Computed values

formula	symmetry	system	theory	theoretical bandgap [eV]	measured
RbNaTlBi	-	(11-20) film, thickness ≈ 11 Å, indices referred to the ordered cell, In substituted for the outermost Na	DFT-r2SCAN	0.50	-
CaCu2Si	R-3m	(10-10) surface, 5.9 Å film	DFT-HSE06	0.00	-
trigonal BiGaTeO6	P312	(11-20) face, d_slab = 10.4 Å	DFT-HSE06	3.58	bulk BiGaTeO6 (P312): band gap 3.49 eV (298 K, UV-vis diffuse reflectance)
monoclinic KRuO3	P2_1/c	-	DFT-HSE06	2.34	-